Ag8AlGa5 (Pm) / PBEsol / atomic volume 16.6 A^3/atom
In4BiP3 (Imma) / r2SCAN / atomic volume 30.1 A^3/atom
V5MnFe4 (P4/mmm, no. 123) / r2SCAN (remark: doubtful) / atomic volume 12.9 A^3/atom
BaSr2Zn3O6 (C2, no. 5) / MACE-MPA-0 (machine-learned potential) / atomic volume 16.4 A^3/atom
MgYScPd3 (I4/mmm) / r2SCAN / atomic volume 18.5 A^3/atom
Ga2SiSe (I-42d, no. 122) / r2SCAN / atomic volume 23.1 A^3/atom
La2AlGa (Cmcm, no. 63) / HSE12s / atomic volume 26.2 A^3/atom
In3TeSeS2 (P-1) / r2SCAN / atomic volume 25.3 A^3/atom
Ba4Sr2AlGaO2 (I4/mmm, no. 139) / LDA / atomic volume 28.5 A^3/atom
tetragonal Ru2Si3 / r2SCAN / atomic volume 13.8 A^3/atom; vs experiment: volume 13.47 Å³/atom (diffraction)
layered perovskite Sr2MoO4 (I4/mmm) / PET-OMat-S (machine-learned potential) / atomic volume 14.9 A^3/atom
Ta4Rh5 (I4/mmm) / PET-OMat-S (machine-learned potential) / atomic volume 15.8 A^3/atom
ScMnRh2 (Fm-3m, no. 225) / PBEsol / atomic volume 14.7 A^3/atom
In4GaAs5 (R3m) / PBEsol / atomic volume 27.1 A^3/atom
Y4BiTe3 (Cmmm, no. 65) / HSE06 / atomic volume 29.5 A^3/atom
Cu2ZnSnS4 (Pmc21, no. 26) / PET-OMat-S (machine-learned potential) / atomic volume 20.4 A^3/atom; vs experiment: Cu2ZnSnS4 (I-4): volume 20.02 Å³/atom (293 K, diffraction)
Mn2IrN (P-6m2, no. 187) / PBEsol / atomic volume 9.9 A^3/atom
PdPtSn4 (P4/mmm, no. 123) / PET-MAD-S 1.6 (machine-learned potential) / atomic volume 22.9 A^3/atom
Ta6RhPt5 (Immm) / PET-OMat-S (machine-learned potential) / atomic volume 16.3 A^3/atom
SrPb3O4 (Pm-3m, no. 221) / PBEsol / atomic volume 17.2 A^3/atom
Pd3ZnIn2 (P4/mmm) / r2SCAN / atomic volume 16.3 A^3/atom
Ta (Im-3m) / SCAN / atomic volume 17.6 A^3/atom; vs experiment: volume 18.06 Å³/atom (diffraction)
Au4ZnGe (Fddd) / SevenNet-l3i5 (machine-learned potential) (remark: doubtful: it relaxed to a cell whose proportions differ from the given one's by over 8%) / atomic volume 19.0 A^3/atom
Ni3AgCu4 (Pmm2, no. 25) / HSE03 (remark: doubtful) / atomic volume 12.7 A^3/atom
HfTiZr2Co2Si4 (C222, no. 21) / r2SCAN / atomic volume 16.0 A^3/atom
rhombohedral perovskite BaCeO3 / r2SCAN / atomic volume 17.1 A^3/atom; vs experiment: volume 17.32 Å³/atom (diffraction)
Ca2Ni (Pnma, no. 62) / MACE-MPA-0 (machine-learned potential) / atomic volume 29.2 A^3/atom
Mg6Zn2Se5STe2 (Fmm2, no. 42) / r2SCAN / atomic volume 26.4 A^3/atom
Ba8Sr6Ir (R-3, no. 148) / r²SCAN+D3(BJ)-ATM / atomic volume 57.2 A^3/atom
Be4Sn4P4BiSb3 (P1) / HSE06 / atomic volume 23.7 A^3/atom
CoNiAu2Sn8 (I4/mmm, no. 139) / LDA / atomic volume 21.5 A^3/atom
MgSc4C2S (P-6m2) / r²SCAN+D3(BJ) / atomic volume 17.3 A^3/atom